Relaxed structures from a DFT study of Ru on Dy's site in Dy2O3 (Ia-3)

They can include metastable forms and reference structures, such as a clean host or a free molecule. Learned potentials proposed many of the starting structures, and made any amorphous part.

A periodic cell (Dy31O48Ru, charge -1), relaxed in r2SCAN:
80
Lattice="0 0 -10.5989 0 10.5989 0 10.5989 0 0" pbc="T T T"
Dy 7.999 2.253 -10.595
Dy 2.622 2.967 -10.588
O 3.826 1.382 -9.552
O 6.804 3.92 -9.562
O 1.492 6.684 -9.569
O 9.117 9.231 -9.582
O 9.582 1.477 -9.236
O 1.048 3.826 -9.219
O 6.349 6.806 -9.237
O 4.248 9.115 -9.228
O 6.684 1.032 -9.107
O 3.931 4.257 -9.094
O 9.224 6.351 -9.116
O 1.366 9.582 -9.122
Dy 5.314 2.648 -8.298
Dy 0.005 8 -8.347
Dy 2.966 0.013 -7.978
Dy 2.302 5.315 -7.953
Dy 7.613 5.3 -7.965
Dy 8.345 10.593 -8.001
Dy 0.011 2.623 -7.634
Dy 5.295 7.961 -7.617
O 1.381 1.049 -6.775
O 9.233 4.248 -6.809
O 3.927 6.351 -6.795
O 6.677 9.557 -6.809
O 4.256 1.507 -6.669
O 6.351 3.806 -6.673
O 1.04 6.805 -6.681
O 9.564 9.104 -6.686
O 9.114 1.374 -6.352
O 6.792 6.671 -6.355
O 3.792 9.234 -6.352
O 1.505 3.932 -6.345
Dy 5.298 0 -5.303
Dy 10.598 -0.001 -5.302
Dy 2.648 2.303 -5.286
Dy 7.961 2.985 -5.304
Dy 5.299 5.3 -5.302
Dy 10.596 5.299 -5.302
Dy 2.636 7.615 -5.3
Dy 7.948 8.295 -5.316
O 6.804 1.364 -4.252
O 9.091 6.666 -4.261
O 1.483 9.225 -4.251
O 3.805 3.929 -4.249
O 1.033 1.494 -3.916
O 9.557 3.792 -3.922
O 4.245 6.793 -3.93
O 6.34 9.092 -3.935
O 3.92 1.041 -3.794
O 6.669 4.246 -3.808
O 1.363 6.35 -3.796
O 9.216 9.55 -3.828
Dy 5.3 2.637 -2.986
Dy 10.583 7.975 -2.97
Dy 8.294 5.284 -2.653
Dy 2.252 0.005 -2.601
Dy 2.983 5.298 -2.639
Dy 7.631 10.585 -2.625
Dy 10.591 2.598 -2.256
Dy 5.284 7.949 -2.307
O 9.231 1.017 -1.481
O 1.372 4.247 -1.488
O 6.665 6.34 -1.51
O 3.914 9.566 -1.497
O 6.35 1.485 -1.376
O 4.247 3.793 -1.367
O 9.548 6.772 -1.385
O 1.019 9.117 -1.37
O 6.771 9.216 -1.052
O 1.478 1.366 -1.018
O 9.103 3.915 -1.036
O 3.792 6.679 -1.043
Dy 5.298 0 -0.004
Dy 5.298 5.299 -0.002
Dy 10.597 5.299 -0.003
Dy 7.975 7.631 -0.016
Dy 2.599 8.345 -0.007
Ru 0 10.598 -0.001

A periodic cell (Dy31O48Ru, charge +1, atomic moments summing to 2 μB), relaxed in r2SCAN:
80
Lattice="0 0 -10.5989 0 10.5989 0 10.5989 0 0" pbc="T T T"
Dy 7.972 2.264 -10.581
Dy 2.64 2.978 -10.561
O 9.238 9.319 -9.715
O 3.829 1.378 -9.559
O 6.817 3.917 -9.56
O 1.494 6.71 -9.564
O 9.707 1.363 -9.317
O 1.041 3.83 -9.223
O 6.352 6.815 -9.244
O 4.194 9.109 -9.235
O 1.28 9.711 -9.241
O 6.708 1.036 -9.105
O 3.922 4.248 -9.103
O 9.232 6.404 -9.111
Dy 5.318 2.656 -8.291
Dy 0.019 7.973 -8.337
Dy 2.977 0.04 -7.961
Dy 7.615 5.314 -7.956
Dy 8.334 10.579 -7.975
Dy 2.309 5.318 -7.945
Dy 0.038 2.64 -7.623
Dy 5.283 7.954 -7.619
O 1.377 1.042 -6.77
O 9.24 4.245 -6.818
O 3.921 6.355 -6.79
O 6.68 9.558 -6.821
O 4.247 1.498 -6.678
O 6.354 3.811 -6.68
O 1.04 6.818 -6.685
O 9.561 9.103 -6.713
O 9.107 1.366 -6.405
O 1.497 3.923 -6.352
O 6.785 6.677 -6.357
O 3.782 9.241 -6.356
Dy 5.298 0 -5.302
Dy 10.597 0 -5.302
Dy 2.655 2.309 -5.282
Dy 7.952 2.982 -5.316
Dy 5.298 5.299 -5.302
Dy 10.598 5.299 -5.302
Dy 2.645 7.616 -5.287
Dy 7.941 8.289 -5.322
O 9.099 6.675 -4.251
O 6.814 1.357 -4.248
O 3.81 3.921 -4.247
O 1.489 9.232 -4.199
O 1.035 1.495 -3.89
O 9.557 3.78 -3.919
O 4.243 6.786 -3.925
O 6.349 9.1 -3.926
O 3.916 1.04 -3.783
O 6.676 4.244 -3.815
O 1.357 6.353 -3.786
O 9.219 9.555 -3.833
Dy 5.313 2.645 -2.985
Dy 10.559 7.958 -2.98
Dy 8.288 5.279 -2.659
Dy 2.262 0.018 -2.628
Dy 2.982 5.284 -2.648
Dy 7.62 10.559 -2.643
Dy 10.576 2.625 -2.266
Dy 5.278 7.942 -2.312
O 1.365 4.194 -1.493
O 6.675 6.35 -1.501
O 3.889 9.562 -1.499
O 9.316 0.888 -1.363
O 6.402 1.49 -1.369
O 4.244 3.783 -1.36
O 9.554 6.768 -1.381
O 0.891 9.234 -1.287
O 9.102 3.889 -1.039
O 3.78 6.681 -1.044
O 6.768 9.22 -1.045
O 1.357 1.279 -0.887
Dy 5.298 0 -0.003
Ru 10.597 -0.001 -0.003
Dy 5.298 5.299 -0.003
Dy 10.598 5.299 -0.003
Dy 7.957 7.62 -0.042
Dy 2.624 8.334 -0.024

A periodic cell (Dy31O48Ru, charge +3, atomic moments summing to 2 μB), relaxed in r2SCAN with forces of up to 0.18 eV/Å left:
80
Lattice="0 0 -10.5989 0 10.5989 0 10.5989 0 0" pbc="T T T"
Dy 7.941 2.29 -10.574
Dy 2.662 3.008 -10.542
O 9.279 9.37 -9.82
O 3.828 1.381 -9.566
O 6.821 3.911 -9.566
O 1.492 6.734 -9.561
O 9.803 1.312 -9.358
O 1.241 9.829 -9.296
O 1.038 3.837 -9.219
O 6.349 6.812 -9.247
O 4.161 9.107 -9.239
O 6.732 1.04 -9.11
O 3.922 4.245 -9.104
O 9.235 6.433 -9.104
Dy 5.325 2.662 -8.282
Dy 0.024 7.943 -8.321
Dy 3.006 0.063 -7.928
Dy 2.317 5.324 -7.942
Dy 7.619 5.323 -7.947
Dy 8.305 10.581 -7.93
Dy 0.056 2.667 -7.604
Dy 5.273 7.946 -7.621
O 1.379 1.039 -6.768
O 9.243 4.25 -6.813
O 3.914 6.357 -6.783
O 6.681 9.561 -6.825
O 4.247 1.499 -6.681
O 6.357 3.818 -6.687
O 1.032 6.824 -6.695
O 9.56 9.107 -6.74
O 9.106 1.368 -6.428
O 1.495 3.918 -6.354
O 6.78 6.681 -6.362
O 3.783 9.243 -6.352
Dy 10.597 0 -5.302
Dy 2.663 2.314 -5.272
Dy 7.943 2.98 -5.324
Dy 5.298 5.299 -5.302
Dy 10.597 5.298 -5.303
Dy 2.654 7.617 -5.279
Dy 7.933 8.283 -5.331
Dy 5.297 10.598 -5.303
O 6.812 1.354 -4.252
O 3.816 3.917 -4.242
O 9.103 6.681 -4.249
O 1.49 9.23 -4.177
O 1.036 1.491 -3.864
O 9.564 3.774 -3.909
O 4.239 6.779 -3.917
O 6.35 9.1 -3.923
O 3.915 1.036 -3.779
O 6.681 4.241 -3.821
O 1.352 6.348 -3.791
O 9.217 9.559 -3.836
Dy 5.322 2.651 -2.983
Dy 10.542 7.932 -2.998
Dy 2.291 0.015 -2.674
Dy 2.976 5.276 -2.656
Dy 8.278 5.274 -2.663
Dy 7.591 10.536 -2.675
Dy 10.572 2.655 -2.283
Dy 5.272 7.936 -2.323
O 1.36 4.164 -1.5
O 6.675 6.353 -1.499
O 3.866 9.558 -1.494
O 6.435 1.492 -1.366
O 4.248 3.786 -1.358
O 9.558 6.762 -1.385
O 9.356 0.77 -1.306
O 0.794 9.29 -1.243
O 9.105 3.864 -1.043
O 3.775 6.687 -1.038
O 6.769 9.217 -1.038
O 1.319 1.23 -0.783
Dy 7.935 7.591 -0.063
Ru 0 0.003 0
Dy 5.298 0 -0.003
Dy -0.001 5.3 -0.003
Dy 5.298 5.299 -0.003
Dy 2.655 8.307 -0.032

A periodic cell (Dy31O48Ru, charge -3, atomic moments summing to 1.9 μB), relaxed in r2SCAN with forces of up to 0.13 eV/Å left:
80
Lattice="0 0 -10.5989 0 10.5989 0 10.5989 0 0" pbc="T T T"
Dy 7.933 7.601 -10.586
Dy 2.626 8.307 -10.588
Dy 5.338 10.591 -10.595
Dy 2.547 2.921 -10.477
Ru 0.636 0.675 -9.954
O 3.958 1.417 -9.586
O 6.79 3.923 -9.574
O 1.489 6.699 -9.553
O 8.865 9.069 -9.34
O 9.433 1.593 -9.193
O 1.009 3.968 -9.175
O 6.307 6.772 -9.229
O 4.279 9.145 -9.216
O 6.695 1.046 -9.109
O 3.924 4.26 -9.065
O 9.212 6.293 -9.122
O 1.399 9.447 -9.019
Dy 5.334 2.648 -8.305
Dy 10.539 7.988 -8.317
Dy 8.305 0.012 -7.971
Dy 2.919 0.118 -8.049
Dy 7.617 5.278 -7.962
Dy 2.293 5.339 -7.95
Dy 0.119 2.553 -7.676
Dy 5.294 7.983 -7.615
O 9.222 4.256 -6.796
O 3.94 6.359 -6.787
O 6.671 9.57 -6.788
O 4.26 1.532 -6.674
O 6.359 3.809 -6.66
O 1.024 6.794 -6.676
O 1.419 1.011 -6.638
O 9.571 9.106 -6.619
O 6.794 6.673 -6.354
O 9.144 1.383 -6.319
O 1.533 3.926 -6.337
O 3.8 9.224 -6.344
Dy 10.589 0.004 -5.261
Dy 2.649 2.294 -5.263
Dy 7.985 2.985 -5.303
Dy 5.304 5.303 -5.295
Dy 10.593 5.275 -5.33
Dy 2.635 7.616 -5.321
Dy 7.949 8.292 -5.306
Dy 5.269 10.593 -5.325
O 6.773 1.37 -4.291
O 9.077 6.639 -4.287
O 1.473 9.21 -4.311
O 3.811 3.939 -4.24
O 6.312 9.076 -3.959
O 1.048 1.489 -3.903
O 9.573 3.809 -3.925
O 4.244 6.794 -3.925
O 3.926 1.024 -3.809
O 6.674 4.245 -3.804
O 1.37 6.307 -3.826
O 9.201 9.52 -3.788
Dy 5.278 2.637 -2.982
Dy 0.012 7.934 -2.998
Dy 7.601 0.012 -2.665
Dy 2.984 5.293 -2.614
Dy 8.294 5.293 -2.648
Dy 2.29 10.534 -2.621
Dy 0.016 2.623 -2.29
Dy 5.295 7.948 -2.306
O 9.069 1.258 -1.732
O 1.384 4.276 -1.452
O 6.64 6.311 -1.521
O 1.263 8.865 -1.535
O 3.983 9.57 -1.494
O 6.292 1.476 -1.388
O 4.255 3.801 -1.376
O 9.52 6.811 -1.397
O 1.606 1.392 -1.162
O 6.81 9.201 -1.079
O 9.107 3.979 -1.026
O 3.811 6.67 -1.028
Dy 7.982 2.286 -0.062
Dy 0.003 5.339 -0.008
Dy 5.273 5.267 -0.006

A periodic cell (Dy31O48Ru, charge -2, atomic moments summing to 1 μB), relaxed in r2SCAN:
80
Lattice="0 0 -10.5989 0 10.5989 0 10.5989 0 0" pbc="T T T"
Ru -0.001 0.027 -10.572
Dy 2.609 2.949 -10.595
O 3.811 1.379 -9.553
O 6.768 3.934 -9.563
O 1.495 6.664 -9.571
O 9.068 9.245 -9.542
O 1.05 3.826 -9.218
O 6.354 6.803 -9.242
O 4.281 9.116 -9.221
O 6.625 1.026 -9.108
O 9.307 1.765 -9.054
O 3.92 4.254 -9.104
O 9.224 6.345 -9.125
O 1.406 9.53 -9.128
Dy 10.594 8.021 -8.362
Dy 5.295 2.645 -8.299
Dy 2.958 0.003 -7.994
Dy 8.328 0.053 -8.009
Dy 2.298 5.311 -7.96
Dy 7.615 5.29 -7.971
Dy 0 2.644 -7.612
Dy 5.314 7.968 -7.622
O 1.383 1.045 -6.782
O 9.224 4.27 -6.783
O 3.937 6.346 -6.811
O 6.682 9.568 -6.805
O 4.251 1.505 -6.668
O 6.348 3.801 -6.674
O 1.034 6.806 -6.698
O 9.565 9.114 -6.695
O 6.796 6.667 -6.36
O 3.807 9.225 -6.36
O 9.119 1.375 -6.286
O 1.522 3.944 -6.33
Dy 2.638 2.288 -5.283
Dy 7.964 2.984 -5.293
Dy 0 5.293 -5.308
Dy 5.299 5.295 -5.306
Dy 2.634 7.605 -5.323
Dy 7.958 8.303 -5.33
Dy 0 10.595 -5.307
Dy 5.299 10.596 -5.308
O 6.794 1.365 -4.253
O 3.8 3.925 -4.253
O 9.078 6.647 -4.287
O 1.478 9.214 -4.332
O 1.033 1.477 -3.917
O 9.563 3.784 -3.917
O 4.25 6.791 -3.939
O 6.346 9.087 -3.946
O 3.916 1.024 -3.81
O 6.662 4.246 -3.803
O 1.375 6.318 -3.834
O 9.218 9.544 -3.828
Dy 5.285 2.625 -2.995
Dy 0.004 7.94 -3.005
Dy 8.301 5.283 -2.656
Dy 2.983 5.301 -2.642
Dy 2.269 10.537 -2.609
Dy 7.639 10.59 -2.622
Dy 0.002 2.57 -2.251
Dy 5.302 7.946 -2.314
O 1.294 8.824 -1.568
O 9.191 1.061 -1.482
O 1.372 4.246 -1.49
O 6.677 6.336 -1.51
O 3.975 9.568 -1.508
O 6.314 1.474 -1.395
O 4.243 3.786 -1.373
O 9.546 6.773 -1.396
O 1.532 1.345 -1.076
O 3.828 6.658 -1.051
O 6.789 9.214 -1.063
O 9.101 3.93 -1.044
Dy 7.956 2.299 -0.007
Dy 5.296 5.295 -0.009
Dy 10.597 5.298 -0.01
Dy 7.983 7.641 -0.018
Dy 2.639 8.292 -0.013
Dy 5.299 10.595 -0.007

A periodic cell (Dy31O48Ru, charge -2, atomic moments summing to 2.9 μB), relaxed in r2SCAN with forces of up to 0.17 eV/Å left:
80
Lattice="0 0 -10.5989 0 10.5989 0 10.5989 0 0" pbc="T T T"
Dy 7.941 7.612 -10.584
Dy 5.319 10.589 -10.592
Dy 2.598 2.956 -10.54
Ru 0.497 0.594 -10.046
O 6.785 3.925 -9.569
O 1.49 6.698 -9.552
O 3.868 1.384 -9.548
O 8.885 9.089 -9.346
O 9.455 1.603 -9.209
O 1.029 3.889 -9.198
O 6.321 6.771 -9.225
O 4.277 9.124 -9.205
O 6.676 1.053 -9.109
O 3.923 4.256 -9.08
O 9.225 6.3 -9.109
O 1.407 9.522 -9.069
Dy 5.319 2.649 -8.301
Dy 10.549 7.997 -8.329
Dy 2.984 0.041 -7.961
Dy 8.282 0.006 -7.963
Dy 2.292 5.33 -7.955
Dy 7.617 5.278 -7.962
Dy 0.067 2.598 -7.62
Dy 5.31 7.961 -7.61
O 9.231 4.243 -6.798
O 3.936 6.349 -6.793
O 6.671 9.565 -6.783
O 1.412 1.028 -6.697
O 4.264 1.512 -6.665
O 6.353 3.802 -6.663
O 1.028 6.801 -6.685
O 9.575 9.109 -6.632
O 6.802 6.666 -6.35
O 9.136 1.384 -6.328
O 1.519 3.926 -6.343
O 3.807 9.225 -6.345
Dy 10.593 0.001 -5.273
Dy 2.651 2.298 -5.267
Dy 7.971 2.984 -5.295
Dy 5.306 5.302 -5.293
Dy 10.594 5.295 -5.321
Dy 2.635 7.607 -5.316
Dy 7.959 8.291 -5.301
Dy 5.29 10.592 -5.296
O 6.782 1.368 -4.273
O 9.086 6.649 -4.279
O 1.481 9.215 -4.312
O 3.808 3.937 -4.244
O 1.048 1.491 -3.921
O 9.567 3.815 -3.932
O 4.248 6.797 -3.929
O 6.33 9.08 -3.947
O 3.926 1.029 -3.807
O 6.672 4.244 -3.8
O 1.373 6.318 -3.826
O 9.214 9.532 -3.792
Dy 5.28 2.636 -2.985
Dy 0.015 7.944 -2.982
Dy 7.62 0.01 -2.646
Dy 2.985 5.301 -2.628
Dy 8.295 5.301 -2.648
Dy 2.29 10.541 -2.627
Dy 0.009 2.632 -2.311
Dy 5.303 7.949 -2.307
O 9.098 1.243 -1.685
O 1.384 4.276 -1.464
O 6.648 6.318 -1.514
O 1.247 8.901 -1.511
O 3.979 9.569 -1.493
O 6.287 1.48 -1.379
O 4.246 3.797 -1.368
O 9.532 6.807 -1.384
O 1.601 1.405 -1.157
O 6.803 9.213 -1.062
O 9.105 3.977 -1.028
O 3.815 6.668 -1.036
Dy 7.958 2.299 -0.064
Dy 0.002 5.327 -0.005
Dy 5.286 5.281 -0.003
Dy 2.643 8.296 -0.007

A periodic cell (Dy31O48Ru, atomic moments summing to 1 μB), relaxed in r2SCAN with forces of up to 0.13 eV/Å left:
80
Lattice="0 0 -10.5989 0 10.5989 0 10.5989 0 0" pbc="T T T"
Dy 7.986 2.258 -10.578
Dy 2.63 2.968 -10.577
O 9.2 9.296 -9.687
O 3.824 1.376 -9.561
O 6.809 3.921 -9.56
O 1.495 6.697 -9.572
O 9.621 1.442 -9.262
O 1.046 3.828 -9.227
O 6.353 6.812 -9.247
O 4.217 9.113 -9.237
O 1.312 9.672 -9.22
O 6.688 1.032 -9.106
O 3.923 4.248 -9.106
O 9.231 6.387 -9.118
Dy 0.02 7.992 -8.358
Dy 5.313 2.65 -8.298
Dy 2.971 0.025 -7.974
Dy 2.303 5.313 -7.953
Dy 7.616 5.309 -7.963
Dy 8.346 10.595 -7.998
Dy 0.02 2.629 -7.636
Dy 5.288 7.957 -7.625
O 1.377 1.044 -6.777
O 9.236 4.246 -6.817
O 3.925 6.349 -6.799
O 6.678 9.555 -6.822
O 4.248 1.498 -6.681
O 6.352 3.806 -6.681
O 1.038 6.814 -6.692
O 9.564 9.102 -6.717
O 9.11 1.367 -6.377
O 1.505 3.926 -6.351
O 6.787 6.673 -6.361
O 3.785 9.235 -6.362
Dy 2.649 2.3 -5.285
Dy 7.957 2.98 -5.315
Dy 0 5.295 -5.307
Dy 5.299 5.296 -5.307
Dy 2.64 7.611 -5.301
Dy 7.949 8.29 -5.329
Dy -0.001 10.595 -5.308
Dy 5.299 10.596 -5.308
O 6.812 1.357 -4.253
O 3.81 3.92 -4.253
O 9.092 6.663 -4.266
O 1.487 9.226 -4.24
O 1.033 1.488 -3.897
O 9.559 3.776 -3.921
O 4.246 6.785 -3.933
O 6.35 9.095 -3.934
O 3.92 1.036 -3.794
O 6.673 4.241 -3.815
O 1.362 6.347 -3.797
O 9.22 9.549 -3.836
Dy 5.308 2.634 -2.989
Dy 10.577 7.963 -2.979
Dy 2.982 5.283 -2.652
Dy 8.294 5.278 -2.662
Dy 2.253 10.595 -2.615
Dy 7.628 10.568 -2.64
Dy 10.578 2.6 -2.255
Dy 5.286 7.942 -2.316
O 1.366 4.205 -1.496
O 6.674 6.343 -1.508
O 3.912 9.562 -1.507
O 9.285 0.922 -1.394
O 6.383 1.483 -1.377
O 4.245 3.781 -1.367
O 9.551 6.764 -1.387
O 0.983 9.145 -1.353
O 3.788 6.673 -1.054
O 6.775 9.216 -1.052
O 9.102 3.894 -1.042
O 1.398 1.294 -0.925
Dy 5.299 5.297 -0.007
Dy 10.597 5.295 -0.007
Dy 7.968 7.624 -0.037
Dy 2.613 8.332 -0.034
Ru 0 10.596 -0.007
Dy 5.299 10.596 -0.008

A periodic cell (Dy31O48Ru, charge +2, atomic moments summing to 2.9 μB), relaxed in r2SCAN with forces of up to 0.14 eV/Å left:
80
Lattice="0 0 -10.5989 0 10.5989 0 10.5989 0 0" pbc="T T T"
Dy 7.957 2.272 -10.581
Dy 2.657 2.993 -10.547
O 9.264 9.34 -9.776
O 3.833 1.379 -9.561
O 6.822 3.913 -9.563
O 1.493 6.723 -9.563
O 9.773 1.331 -9.344
O 1.26 9.771 -9.268
O 1.04 3.834 -9.221
O 6.35 6.814 -9.245
O 4.178 9.107 -9.236
O 6.723 1.038 -9.108
O 3.921 4.249 -9.104
O 9.233 6.42 -9.11
Dy 5.322 2.661 -8.287
Dy 0.021 7.959 -8.329
Dy 7.615 5.317 -7.951
Dy 8.324 10.577 -7.96
Dy 2.991 0.053 -7.943
Dy 2.312 5.323 -7.941
Dy 0.053 2.658 -7.608
Dy 5.28 7.948 -7.618
O 1.379 1.041 -6.766
O 9.242 4.247 -6.817
O 3.917 6.356 -6.787
O 6.684 9.561 -6.825
O 4.248 1.497 -6.679
O 6.355 3.814 -6.683
O 1.036 6.823 -6.689
O 9.559 9.105 -6.727
O 9.106 1.365 -6.422
O 1.496 3.922 -6.352
O 6.784 6.68 -6.359
O 3.783 9.243 -6.354
Dy 5.298 0 -5.302
Dy 10.597 0 -5.302
Dy 2.66 2.313 -5.278
Dy 7.947 2.983 -5.32
Dy 5.298 5.299 -5.302
Dy 10.597 5.299 -5.302
Dy 2.649 7.615 -5.284
Dy 7.937 8.285 -5.326
O 6.813 1.356 -4.25
O 9.1 6.676 -4.252
O 3.813 3.918 -4.245
O 1.491 9.233 -4.181
O 1.037 1.493 -3.876
O 9.561 3.775 -3.915
O 4.241 6.784 -3.921
O 6.349 9.101 -3.925
O 3.912 1.038 -3.779
O 6.679 4.242 -3.817
O 1.354 6.351 -3.787
O 9.218 9.557 -3.837
Dy 5.316 2.651 -2.986
Dy 10.544 7.94 -2.996
Dy 2.982 5.281 -2.653
Dy 8.284 5.275 -2.663
Dy 7.605 10.545 -2.661
Dy 2.272 0.021 -2.644
Dy 10.575 2.639 -2.274
Dy 5.274 7.937 -2.316
O 1.364 4.178 -1.494
O 6.675 6.349 -1.5
O 3.873 9.56 -1.496
O 6.418 1.492 -1.368
O 4.246 3.784 -1.359
O 9.556 6.764 -1.383
O 9.337 0.827 -1.335
O 0.824 9.268 -1.26
O 9.104 3.875 -1.041
O 3.775 6.685 -1.04
O 6.764 9.219 -1.043
O 1.332 1.258 -0.827
Dy 7.939 7.605 -0.056
Dy 5.298 -0.001 -0.003
Ru 10.598 0 -0.002
Dy 5.298 5.299 -0.003
Dy 10.598 5.299 -0.003
Dy 2.639 8.326 -0.024

A periodic cell (Dy31O48Ru, charge +5), relaxed in r2SCAN with forces of up to 0.11 eV/Å left:
80
Lattice="0 0 -10.5989 0 10.5989 0 10.5989 0 0" pbc="T T T"
Ru 10.592 0.002 -10.595
Dy 7.893 2.319 -10.578
Dy 2.679 3.022 -10.532
O 9.3 9.386 -9.885
O 3.816 1.381 -9.562
O 6.81 3.909 -9.567
O 1.48 6.742 -9.555
O 9.877 1.291 -9.382
O 1.203 9.873 -9.302
O 1.026 3.826 -9.22
O 6.339 6.805 -9.244
O 4.15 9.105 -9.237
O 6.733 1.044 -9.107
O 3.91 4.249 -9.101
O 9.226 6.44 -9.104
Dy 5.318 2.669 -8.272
Dy 0.01 7.907 -8.282
Dy 3.011 0.068 -7.91
Dy 2.317 5.328 -7.931
Dy 7.613 5.327 -7.936
Dy 8.271 10.581 -7.902
Dy 0.057 2.69 -7.578
Dy 5.264 7.939 -7.624
O 1.369 1.038 -6.772
O 9.234 4.251 -6.804
O 3.905 6.357 -6.783
O 6.681 9.569 -6.818
O 4.237 1.501 -6.678
O 6.344 3.819 -6.684
O 1.022 6.821 -6.691
O 9.546 9.11 -6.741
O 9.093 1.364 -6.438
O 1.488 3.922 -6.351
O 6.772 6.686 -6.355
O 3.787 9.247 -6.348
Dy 5.29 0.003 -5.298
Dy 10.591 0 -5.298
Dy 2.657 2.33 -5.271
Dy 7.926 2.978 -5.325
Dy 5.29 5.302 -5.299
Dy 10.588 5.3 -5.299
Dy 2.651 7.626 -5.275
Dy 7.922 8.274 -5.326
O 6.795 1.357 -4.248
O 3.806 3.918 -4.243
O 9.091 6.681 -4.246
O 1.486 9.239 -4.159
O 1.033 1.494 -3.857
O 9.556 3.78 -3.907
O 4.233 6.785 -3.915
O 6.343 9.104 -3.92
O 3.897 1.035 -3.778
O 6.673 4.245 -3.817
O 1.344 6.351 -3.796
O 9.21 9.564 -3.824
Dy 5.313 2.664 -2.976
Dy 10.524 7.913 -3.018
Dy 2.304 0.023 -2.687
Dy 2.965 5.277 -2.662
Dy 8.261 5.274 -2.667
Dy 7.571 10.535 -2.687
Dy 10.568 2.693 -2.316
Dy 5.264 7.933 -2.327
O 1.352 4.161 -1.496
O 6.669 6.353 -1.498
O 3.848 9.558 -1.491
O 6.429 1.498 -1.362
O 4.24 3.798 -1.355
O 9.552 6.775 -1.379
O 9.382 0.719 -1.29
O 0.715 9.308 -1.207
O 9.096 3.858 -1.043
O 3.769 6.694 -1.033
O 6.764 9.223 -1.036
O 1.288 1.209 -0.723
Dy 7.901 7.582 -0.065
Dy 5.288 0 0.001
Dy 5.29 5.301 -0.001
Dy 10.589 5.301 -0.001
Dy 2.677 8.287 -0.019

A periodic cell (Dy31O48Ru, charge +4, atomic moments summing to 1 μB), relaxed in r2SCAN:
80
Lattice="0 0 -10.5989 0 10.5989 0 10.5989 0 0" pbc="T T T"
Dy 7.921 2.301 -10.579
Dy 2.679 3.011 -10.534
O 9.297 9.378 -9.854
O 3.83 1.379 -9.564
O 6.821 3.907 -9.568
O 1.49 6.74 -9.561
O 9.848 1.3 -9.378
O 1.219 9.852 -9.301
O 1.037 3.832 -9.221
O 6.348 6.807 -9.248
O 4.159 9.105 -9.239
O 6.737 1.04 -9.11
O 3.921 4.248 -9.103
O 9.235 6.438 -9.107
Dy 5.325 2.665 -8.278
Dy 0.021 7.922 -8.299
Dy 3.01 0.067 -7.92
Dy 2.322 5.326 -7.936
Dy 7.62 5.323 -7.943
Dy 8.296 10.578 -7.924
Dy 0.066 2.68 -7.59
Dy 5.274 7.94 -7.625
O 1.379 1.037 -6.769
O 9.244 4.249 -6.809
O 3.913 6.359 -6.783
O 6.69 9.565 -6.825
O 4.247 1.498 -6.679
O 6.358 3.817 -6.687
O 1.032 6.822 -6.694
O 9.557 9.107 -6.743
O 9.104 1.362 -6.44
O 1.498 3.922 -6.352
O 6.78 6.684 -6.362
O 3.791 9.245 -6.352
Dy 5.298 0 -5.302
Dy 10.598 -0.001 -5.302
Dy 2.663 2.323 -5.275
Dy 7.939 2.977 -5.326
Dy 5.298 5.299 -5.302
Dy 10.598 5.299 -5.302
Dy 2.657 7.621 -5.278
Dy 7.933 8.275 -5.329
O 6.806 1.353 -4.252
O 9.099 6.676 -4.251
O 3.817 3.914 -4.243
O 1.493 9.236 -4.164
O 1.04 1.491 -3.861
O 9.565 3.776 -3.909
O 4.239 6.781 -3.918
O 6.349 9.1 -3.925
O 3.906 1.033 -3.779
O 6.683 4.24 -3.821
O 1.352 6.349 -3.795
O 9.218 9.561 -3.835
Dy 5.322 2.658 -2.98
Dy 10.531 7.918 -3.014
Dy 2.301 0.021 -2.68
Dy 2.976 5.275 -2.661
Dy 8.274 5.272 -2.667
Dy 7.586 10.531 -2.684
Dy 10.576 2.677 -2.304
Dy 5.272 7.933 -2.326
O 1.361 4.16 -1.497
O 6.675 6.35 -1.501
O 3.859 9.558 -1.494
O 6.437 1.494 -1.365
O 4.248 3.792 -1.356
O 9.56 6.766 -1.383
O 9.377 0.746 -1.301
O 0.748 9.299 -1.223
O 9.106 3.858 -1.043
O 3.775 6.691 -1.036
O 6.767 9.219 -1.04
O 1.298 1.22 -0.748
Dy 7.917 7.586 -0.07
Dy 5.298 0 -0.003
Ru 10.597 -0.001 -0.001
Dy 5.298 5.299 -0.003
Dy 10.597 5.299 -0.003
Dy 2.676 8.296 -0.025
